First-principles data

tetragonal dichromium boride by DFT-LDA → calculated E_gap 0.00 eV; vs experiment: band gap 0 eV (tetragonal, metallic, no gap)
WGeSi [Fdd2] by PET-OMat-S (machine-learned potential) → cell volume per atom 14.5 Å^3/atom
alpha-MoB2 [P6/mmm] by DFT (PBE) → cell volume per atom 8.8 Å^3/atom; vs experiment: volume 8.36 Å³/atom (diffraction)
Cu3AlRh2O6 [C2/m] by AM05 (remark: doubtful: it includes the strain energy of another functional's geometry) → mixing energy relative to CuRhO2 and CuAlO2 in the R-3m structure 0.481 meV atom⁻¹
MgZn2Te3 [I-4m2] by PET-OMAD-S (machine-learned potential) → B_0 43 GPa
W5Mo3 [R32] by EAM (force field) → B_0 279 GPa
B2 YZn [Pm-3m] by LAK → cell volume per atom 23.9 Å^3/atom; vs experiment: volume 22.90 Å³/atom (diffraction)
Ta (tantalum) [Im-3m] by DFT-LDA → cell volume per atom 17.1 Å^3/atom; vs experiment: volume 18.01 Å³/atom (diffraction)